Computed values

Crystal  Symmetry  System  Method  Remark  Result  expt.
hexagonal Sc3GeN2  P63/mmc  (10-10) surface plane  r²SCAN  -  work function 2.94 eV  -
trigonal hafnium molybdate  P-31c  neutral molybdenum vacancy, Mo-rich growth conditions  r2SCAN+U  -  defect formation energy 11.03 eV  -
C36 Laves phase Co2Ta  -  -  r²SCAN  -  average volume per atom 12.8 Å³/atom  Co2Ta (Fd-3m): volume = 12.59 Å³/atom (diffraction)
MgNi6Si4  P-6m2  -  r²SCAN  -  rigidity modulus 56 GPa; Young modulus 151 GPa  -
trigonal Er2CI2  P-3m1  -  r2SCAN+D4  4f moments left out  net spin moment 0.00 Bohr magnetons per atom  -
kesterite ZnAg2GeS4  I-4  neutral zinc vacancy, Zn-rich growth conditions  r²SCAN  -  defect formation energy 3.49 eV  -
trigonal Ta18RhLi17O36  P-3m1  -  r²SCAN  -  crystallographic density D_x 9.68 g/cm^3; signed distance to the hull of all other phases (positive above) 82 meV/atom; cohesive energy E_c 6.35 eV/atom  -
FeZrI6  P-31c  -  r2SCAN+rVV10  -  barrier height for layer gliding 1.36 meV/Å^2; sliding energy barrier (higher value if there are two interlayer gaps) 1.36 meV/Å^2  -